ScIrAl2 [Cmcm] / r²SCAN / average volume per atom 17.2 Å^3/atom
NbIr5Sn2 [I4/mmm] / r²SCAN / average volume per atom 18.4 Å^3/atom
Nb8Co7Ge8 [F-43m] / r²SCAN / average volume per atom 15.5 Å^3/atom
NaSiB3 [R-3m] / r2SCAN+rVV10 / average volume per atom 11.7 Å^3/atom
Na2Ba3O4 [R-3m] / r2SCAN+rVV10 / average volume per atom 18.6 Å^3/atom
CsSn7Se14 [P-3] / r2SCAN+rVV10 / average volume per atom 36.0 Å^3/atom
CsDyRu4Ge2As2 [P4/mmm] / r²SCAN / average volume per atom 21.3 Å^3/atom
ZnMn3TeO10 [P42nm] / r2SCAN+U / average volume per atom 9.9 Å^3/atom
cubic perovskite YRh3B / PBEsol / average volume per atom 14.3 Å^3/atom; vs measured: volume = 14.44 Å³/atom (diffraction)
NbBr3 [Pmmn] / r2SCAN+rVV10 / average volume per atom 28.9 Å^3/atom
OsSi2P4 [P1] / r²SCAN / average volume per atom 16.4 Å^3/atom
CsYSc4Zr2N8 [R-3m] / r²SCAN / average volume per atom 13.3 Å^3/atom
Li2Ca2MgSn2Te6 [R3m] / r2SCAN+rVV10 / average volume per atom 30.3 Å^3/atom
Be15PtSe16 [C2/m] / r2SCANh / average volume per atom 20.9 Å^3/atom
LaSc2GaN4 [I-42m] / r²SCAN / average volume per atom 14.4 Å^3/atom
Na2MgCl4 [Pbam] / r2SCAN+rVV10 / average volume per atom 21.7 Å^3/atom
SrMnSi [P4/nmm] / r2SCAN+rVV10 / average volume per atom 25.5 Å^3/atom
Ba2GaTaO6 [Fm-3m] / HSE06 / average volume per atom 13.0 Å^3/atom
Hf3Sb2 [I4/mmm] / r²SCAN / average volume per atom 22.9 Å^3/atom
CaYO(BO3) [Pnma] / r²SCAN / average volume per atom 12.8 Å^3/atom
Ni2ThO4 [P4/nmm] / r2SCAN+U / average volume per atom 11.7 Å^3/atom
Mg5In2Ga4O8(PO4)4 [C2/m] / r²SCAN / average volume per atom 10.9 Å^3/atom
YHf6N9 [R-3] / r2SCANh / average volume per atom 13.8 Å^3/atom
HfTiO4 [C2/m] / r²SCAN / average volume per atom 12.7 Å^3/atom